Calculated properties

TiPt3Se8 [P-3m1], neutral Pt vacancy (site 2 of 2), 36-atom cell, from the pure elements / HSE06+D3(BJ) (remark: doubtful: it includes the strain energy of another functional's geometry) / E_form 3.91 eV
stibnite Sb2S3 [Pnma, no. 62] / TM (remark: doubtful: it includes the strain energy of another functional's geometry) / formation enthalpy -0.37 eV per atom; vs lab value: formation enthalpy -157.7 kJ/mol (298 K)
1T-NbSe2 [P-3m1, no. 164], rhenium atom occupying a niobium lattice site, sublattice concentration 1/9 / optB88-vdW / electronic DOS in a window of about ±0.4 eV centered on the Fermi energy 0.421 states/eV per atom
monoclinic Zn2Rh2NbHf7 [Cm, no. 8], closely spaced impurity pair / HISS (remark: doubtful: it includes the strain energy of another functional's geometry) / binding energy E_b of the defect pair (negative for attraction) -0.142 eV
(010)-oriented orthorhombic Al2BAs3 surface [Imm2, no. 44], 11.4 Å thin film / HSE06 hybrid DFT / calculated band gap 1.26 eV
tetragonal Ni2PtFeMn2 [P4mm, no. 99] / r2SCAN meta-GGA / mean atomic volume 12.9 Å³ per atom
TiVGe [P4/nmm], (100) surface, 10.6 Å film / GGA-PBEsol / work function 4.16 eV
tetragonal AlCuRh14 [P4/mmm, no. 123], neutral aluminum-on-rhodium antisite (site 4 of 5), 32-atom host supercell / HISS / electronic DOS in a window of about ±0.4 eV centered on the Fermi energy 0.639 states/eV per atom
(110)-oriented monoclinic InTlF3 surface [C2/m, no. 12], 4.2 Å thin film / r2SCAN meta-GGA / VBM depth below vacuum 6.66 eV
hexagonal GaP, bismuth atom occupying a gallium lattice site, Bi doping level: 6.25% / r2SCAN meta-GGA / calculated width of the largest electronic gap close to E_F 0.938 eV / calculated electronic gap between occupied and empty levels 0.938 eV; vs lab value: GaP (P63mc): band gap 2.19 eV (nanostructure, film, 10 K, photoluminescence excitation)
Hf3ZrC2N2 [C2/m], (010) surface, 4.9 Å film / r2SCAN+SOC (remark: doubtful: it includes the strain energy of another functional's geometry) / γ_surf 3.53 J/m²
(010)-oriented monoclinic AlBa2SiP surface [P21/m, no. 11], 13.0 Å thin film / HSE06 hybrid DFT / electron affinity (EA) 2.41 eV